First-principles data

At the PBEsol level, α-LiGaO2 (R-3m) (+2.4% uniaxial strain along [11-20], other dimensions held) shows a mean electron mass of 0.39 electron masses.
At the SevenNet-l3i5 (machine-learned potential) level, trigonal iron nickel oxide FeNi2O3 (P-3m1, no. 164) (-0.8% (10-10) biaxial strain) (remark: not the ground state) shows an energy relative to the unstrained cell of 1.213 meV/atom and a mean in-plane stress, positive in tension of -2.503 GPa.
According to PBE, tetragonal MnCoSn4 intermetallic (I422, no. 97) (+0.75% (110) biaxial strain) (remark: doubtful) has a density of states within about 0.4 eV of the Fermi level of 0.555 states/eV per atom, a largest spin moment on one atom of 2.676 μB, an energy relative to the unstrained cell of 1.146 meV/atom and a mean in-plane stress, positive in tension of 1.303 GPa.
According to PBE+rVV10L, PdSe2 (Pa-3) has a computed band gap of 0.00 eV. In experiments on PdSe2 (layered pentagonal, Pbca), the band gap is 0.49 eV (300 K, photoconductor spectral response).
At the WC level, MgSnN2 (P3m1) shows a volume of 14.4 Å³ per atom.
According to PBEsol, monoclinic GeSiSb2O (Cc, no. 9) (+1% [001] uniaxial strain) has a lattice constant a of 11.29 Å, a lattice constant b of 6.530 Å, a lattice constant c of 6.505 Å, a density of 4.989 g/cm³, a mean distance to the nearest neighbour of 2.082 Å and a shortest distance from O to its first shell of neighbours of 1.657 Å.
According to PBE, BaSr2MgSi2O8 (P-3m1) has a lowest optical phonon at the zone centre (negative if imaginary) of 48.61 cm⁻¹.
At the PBE+D3(BJ) level, trigonal cadmium oxide (CdO) (P3121, no. 152) (keeping the HgO lattice) (remark: doubtful) shows a density of states within about 0.4 eV of the Fermi level of 0.050 states/eV per atom.
According to MACE-MPA-0 (machine-learned potential), monoclinic Ge3Si2C3 (Pm, no. 6) (+1.6% (100) biaxial strain) has a volume of 14.1 Å³ per atom.
According to PBE, Sr4ScNbO8 (C2/m) (+1% uniaxial strain along [010]) has a lattice constant a of 13.37 Å, a lattice constant b of 4.088 Å, a lattice constant c of 8.107 Å, a density of 4.851 g/cm³, a mean distance to the nearest neighbour of 2.148 Å and a shortest distance from Sr to its first shell of neighbours of 2.396 Å.
At the PBE+D3(BJ) level, trigonal Sn2SSe3 (P3m1, no. 156) (-1% (0001) biaxial strain) shows an energy relative to the unstrained cell of 1.927 meV/atom and a mean in-plane stress, positive in tension of -1.264 GPa.
At the PBEsol level, orthorhombic cesium copper bromide CsCu2Br3 (Cmcm, no. 63) (under 1 GPa) shows a lattice constant a of 9.465 Å, a lattice constant b of 11.93 Å, a lattice constant c of 5.557 Å, a density of 5.290 g/cm³, a mean distance to the nearest neighbour of 2.615 Å and a shortest distance from Cu to its first shell of neighbours of 2.424 Å. As measured, CsCu2Br3 (Cmcm) has a = 9.871, b = 12.348, c = 5.813 Å (diffraction, on the paper's own axes).